Computed values

Task: estimate the r2SCAN meta-GGA result for Si2CGe [I-42d] (+1.5% biaxial strain in the (100) plane).
Answer: lowest zone-center optical phonon frequency (negative if imaginary) 163.7 1/cm

Task: estimate the MACE-MPA-0 (machine-learned potential) result for CaRbBr2I [Pmma].
Answer: lowest zone-center optical phonon frequency (negative if imaginary) -30.30 1/cm

Task: estimate the DFT-LDA result for YRh3C [Pm-3m].
Answer: lowest zone-center optical phonon frequency (negative if imaginary) 108.7 1/cm

Q: What does PET-OMat-S (machine-learned potential) give for V2AgSb3 [P-4m2]?
A: The lowest zone-center optical phonon frequency (negative if imaginary) is 65.16 1/cm.

Q: What does DFT-LDA give for wurtzite boron nitride (+3% biaxial strain in the (0001) plane, other dimensions held)?
A: The lowest zone-center optical phonon frequency (negative if imaginary) is 471.3 1/cm and the one-third of the trace of the high-frequency dielectric tensor is 4.625.
In the lab, unstrained BN (cubic, F-43m) shows an electronic permittivity of 4.5 (300 K).

Q: What does rev-vdW-DF2 give for Pb2In2Se5 [P-3m1]?
A: The lowest zone-center optical phonon frequency (negative if imaginary) is 27.29 1/cm.

Task: estimate the DFT (PBE) result for HgCdSe2 [P-4m2].
Answer: lowest zone-center optical phonon frequency (negative if imaginary) 21.29 1/cm

Q: What does DFT (PBEsol) give for AlEuGe [P-6m2]?
A: The lowest zone-center optical phonon frequency (negative if imaginary) is 56.68 1/cm.

Task: estimate the DFT (PBEsol) result for BaTiO3 (barium titanate) [Amm2].
Answer: lowest zone-center optical phonon frequency (negative if imaginary) -76.78 1/cm, one-third of the trace of the high-frequency dielectric tensor 6.032 and direction-averaged n(0) 2.456
In experiments on it, the refractive index is 2.395 (orthorhombic, at 589 nm, least principal value). In experiments on BaTiO3 (tetragonal perovskite, P4mm), the electronic permittivity is 5.3 (single crystal, ellipsometry).

Task: estimate the PET-MAD-S 1.6 (machine-learned potential) result for BiSr2H [P4/mmm].
Answer: lowest zone-center optical phonon frequency (negative if imaginary) 49.64 1/cm

Task: estimate the PW91 result for BaSb2O6 (barium antimonate) [P-31m] (+2.4% biaxial strain in the (0001) plane, other dimensions held).
Answer: lowest zone-center optical phonon frequency (negative if imaginary) 79.47 1/cm

Q: What does PET-MAD-S 1.6 (machine-learned potential) give for Ag3SBr (silver sulfide bromide) [R3] (on the lattice of Ag3SI)?
A: The lowest zone-center optical phonon frequency (negative if imaginary) is 26.81 1/cm.

Q: What does PET-MAD-S 1.6 (machine-learned potential) give for Al3Y2BN6 [Cm]?
A: The lowest zone-center optical phonon frequency (negative if imaginary) is -477.5 1/cm.

Task: estimate the Stillinger-Weber (force field) result for Hg2SSe [P3m1] (-2.4% biaxial strain in the (0001) plane).
Answer: lowest zone-center optical phonon frequency (negative if imaginary) 49.74 1/cm

Task: estimate the DFT (PBE) result for YIr2Si2 [I4/mmm] (at 9 GPa).
Answer: lowest zone-center optical phonon frequency (negative if imaginary) 113.8 1/cm

Task: estimate the PET-MAD-S 1.6 (machine-learned potential) result for InAl2N3 [Immm].
Answer: lowest zone-center optical phonon frequency (negative if imaginary) -132.4 1/cm

Q: What does PW91 give for B2AsSb [P3m1] (-0.8% biaxial strain in the (0001) plane)?
A: The lowest zone-center optical phonon frequency (negative if imaginary) is 107.2 1/cm.

Q: What does DFT (PBEsol) give for B2 PdCu [Pm-3m] (-1% biaxial strain in the (001) plane)?
A: The lowest zone-center optical phonon frequency (negative if imaginary) is 222.0 1/cm.

Q: What does DFT (PBE) give for hexagonal lanthanum oxide [P-3m1] (+3% uniaxial strain along [11-20])?
A: The lowest zone-center optical phonon frequency (negative if imaginary) is 101.2 1/cm.

Task: estimate the DFT (PBEsol) result for ThO2 (thorium dioxide) [Fm-3m] (-1% biaxial strain in the (001) plane).
Answer: lowest zone-center optical phonon frequency (negative if imaginary) 293.9 1/cm, one-third of the trace of the high-frequency dielectric tensor 4.891, direction-averaged n(0) 2.212 and birefringence Δn (n_e − n_o) 0.019
When unstrained ThO2 (Fm-3m) is measured, the electronic permittivity is 4.3 (square of refractive index above lattice frequencies) and the refractive index is 2.2 (visible spectrum).

Q: What does PET-OMat-S (machine-learned potential) give for Pt6ZrCaB [P4mm]?
A: The lowest zone-center optical phonon frequency (negative if imaginary) is 56.81 1/cm.

Q: What does DFT (PBE) give for SnSi2Ge3 [I-4m2]?
A: The lowest zone-center optical phonon frequency (negative if imaginary) is 59.77 1/cm.

Task: estimate the r2SCAN meta-GGA result for Al3Ga3As5Sb [P3m1] (-2% biaxial strain in the (0001) plane).
Answer: lowest zone-center optical phonon frequency (negative if imaginary) 38.52 1/cm

Q: What does MACE-MPA-0+D3(BJ) (machine-learned potential) give for 1T-SnSe2 [P-3m1] (+1.5% uniaxial strain along [11-20])?
A: The lowest zone-center optical phonon frequency (negative if imaginary) is 115.8 1/cm.